Simulation summary

Calculations on orthorhombic W3TiSe4Te4 (space group Pmm2) with DFT (r2SCAN) (remark: doubtful: it includes the strain energy of another functional's geometry) yield an energy of formation of -0.46 eV/atom.
Calculations on orthorhombic ScTiAg2 (space group Pmma) with SevenNet-l3i5 (machine-learned potential) (remark: doubtful: it relaxed to a cell whose proportions differ from the given one's by over 8%) yield an energy of formation of -0.08 eV/atom.
Calculations on rhombohedral MgHgZn3S5 (space group R3m) with PBEsol+D3 (remark: doubtful: it includes the strain energy of another functional's geometry) yield an energy of formation of -0.85 eV/atom.
With DFT (LDA), we obtain for h-yttrium indate (remark: doubtful: it includes the strain energy of another functional's geometry) an energy of formation of -2.98 eV/atom.
Calculations on trigonal Al6N5As (space group P31m) with PET-OMat-S (machine-learned potential) yield an energy of formation of -1.13 eV/atom.
Calculations on orthorhombic Mg2ZnSTe2 (space group Imm2) with MS2 yield an energy of formation of -0.87 eV/atom.
Calculations on cubic VMo2Mn (space group F-43m) with hybrid DFT (HSE06) yield an energy of formation of 0.37 eV/atom.
Calculations on orthorhombic MgCdSe2 (space group Pmc2_1) with hybrid DFT (HSE06) (remark: doubtful: it includes the strain energy of another functional's geometry) yield an energy of formation of -1.09 eV/atom.
With hybrid DFT (HSE06), we obtain for cubic Sc6Ga2O (space group Fm-3m) (remark: doubtful: it includes the strain energy of another functional's geometry) an energy of formation of -1.00 eV/atom.
Measurements on Mg2C3 (Pnnm) find a formation enthalpy of 80 kJ/mol (298 K). With DFT (LDA), we obtain for monoclinic Mg2C3 (dimagnesium tricarbide) (space group C2/m) (remark: doubtful: it includes the strain energy of another functional's geometry) an energy of formation of 0.20 eV/atom.
As measured, PtGe (Pnma) has a formation enthalpy of -91 kJ/mol (by direct synthesis calorimetry). With rev-vdW-DF2, we obtain for orthorhombic platinum monogermanide (remark: doubtful: it includes the strain energy of another functional's geometry) an energy of formation of -0.44 eV/atom.
Calculations on tetragonal Hf3Ni2Cu (space group P4/mmm) with DFT-PBEsol yield an energy of formation of -0.31 eV/atom.
When HfSiO4 (I41/amd) is measured, the formation enthalpy is -2050 kJ/mol (powder, 298 K, drop solution calorimetry). With DFT (LDA), we obtain for tetragonal HfSiO4 (hafnium(IV) silicate) (space group I-4m2) (remark: doubtful: it includes the strain energy of another functional's geometry) an energy of formation of -3.26 eV/atom.
With r2SCAN+SOC, we obtain for Ga3AlAsSb3 (space group Cm) (remark: doubtful: it includes the strain energy of another functional's geometry) an energy of formation of -0.28 eV/atom.
Calculations on orthorhombic PdAuAgIn (space group Pmmm) with hybrid DFT (HSE06) (remark: doubtful: it includes the strain energy of another functional's geometry) yield an energy of formation of -0.36 eV/atom.
With DFT-PBEsol, we obtain for Hf5Pd (space group P4/mmm) an energy of formation of -0.22 eV/atom.
As measured, RuSb2 (Pnnm) has a formation enthalpy of -50.4 kJ/mol (give or take 0.016, by direct synthesis calorimetry). Calculations on marcasite-type RuSb2 (space group Pnnm) with hybrid DFT (HSE06) yield an energy of formation of -0.44 eV/atom.
Calculations on orthorhombic Ca4TiSiO8 (space group Cmmm) with MS2 (remark: doubtful: it includes the strain energy of another functional's geometry) yield an energy of formation of -3.19 eV/atom.
Calculations on triclinic SnGe2S5Te (space group P1) with r2SCAN+SOC (remark: doubtful: it includes the strain energy of another functional's geometry) yield an energy of formation of -0.25 eV/atom.
With DFT (r2SCAN), we obtain for Hf2RuN3 (space group Immm) an energy of formation of -1.19 eV/atom.
With MACE-MPA-0 (machine-learned potential), we obtain for orthorhombic Cd7S3Te4 (space group Imm2) an energy of formation of -0.52 eV/atom.
With DFT-PBEsol, we obtain for Zr4PdAg (space group Cmmm) an energy of formation of -0.30 eV/atom.
With LAK, we obtain for monoclinic Ga3AlSb2As2 (space group Pm) (remark: doubtful: it includes the strain energy of another functional's geometry) an energy of formation of -0.34 eV/atom.
With DFT (r2SCAN), we obtain for tetragonal TaPtCoAl (space group P4mm) an energy of formation of -0.61 eV/atom.
With DFT (LDA), we obtain for hexagonal HfTaB4 (space group P6/mmm) an energy of formation of -0.94 eV/atom.
Calculations on cubic LiZrPtGa (space group F-43m) with DFT-PBEsol yield an energy of formation of -0.86 eV/atom.
With DFT-PBEsol, we obtain for IrB2 (space group Pmmn) an energy of formation of -0.12 eV/atom.
With DFT (LDA), we obtain for LuAlWO6 (space group P312) (remark: doubtful: it includes the strain energy of another functional's geometry) an energy of formation of -3.16 eV/atom.
When HgS (F-43m) is measured, the formation enthalpy is -54 kJ/mol (β, cubic). Calculations on beta-HgS (space group F-43m) with SCAN+rVV10 yield an energy of formation of -0.19 eV/atom.
Calculations on cubic Fe2NiSn (space group F-43m) with r2SCAN-L yield an energy of formation of -0.01 eV/atom.
With DFT (r2SCAN), we obtain for rhombohedral Ba3NiO4 (space group R-3c) an energy of formation of -2.37 eV/atom.
With PET-OMat-S (machine-learned potential), we obtain for tetragonal Ta2Ir (space group I4/mcm) an energy of formation of -0.43 eV/atom.